## PdNi2Pt3Ca3Ge6 in F222
DFT (PBEsol) results
K_0: 103 GPa

## Cu3SbTe4 in I-42m, Ag substituting for Cu (site 2 of 2), 1 in 12
PET-MAD-S 1.6 (machine-learned potential) results
substitution energy E_sub: 0.2 eV

## MnCrAs in P4/nmm, substitutional titanium on the manganese site, 1 in 8
PBEsol+DMFT results
max. long-lived d moment (PM state): 2.584 μ_B
largest instantaneous d-shell moment m_inst: 3.042 μ_B

## InAl3N2P2 in P3m1, Ga substituting for Al (site 2 of 3), 1 in 12
HISS+SOC results
electronic DOS in a window of about ±0.4 eV centered on the Fermi energy: 0.053 states/eV per atom

## CuNi in C2/m
DFT (PBEsol) results
total magnetic moment per atom: 0.1 Bohr magnetons per atom

## (1 0 0)-oriented KRb4I5 surface in I4/mmm, 10.2 Å film
HSE06 hybrid DFT results
CBM depth below vacuum: 1.6 eV

## Ga2V3HfN2 in P3m1, substitutional oxygen on the nitrogen site (next to 3 Hf and 3 V), 1 in 8
PBEsol+DMFT results
max. long-lived d moment (PM state): 0.617 μ_B
largest instantaneous d-shell moment m_inst: 1.938 μ_B

## Pd2Si (palladium silicide) in P4/nmm, substitutional germanium on the silicon site, 1 in 8
SOGGA results
substitution energy E_sub: 0.5 eV

## SnPbSTe in P2_1/m
HSE12 results
calculated E_g (direct): 1.006 eV

## Al3Ga3As2Sb4 in Pmm2, neutral arsenic self-interstitial, 24-atom cell, from the pure elements
DFT (PBEsol) results
remark: doubtful
formation energy: 2.0 eV

## wurtzite CdSe in P63mc
mBEEF results
cell volume per atom: 29 Å3/atom
experimental value: volume = 28.05 Å³/atom (diffraction)

## Pd4MgSr2Sb3 in P-4m2, neutral antimony vacancy (5-fold site), 30-atom cell, from the pure elements
PET-MAD-S 1.6 (machine-learned potential) results
formation energy: 2.8 eV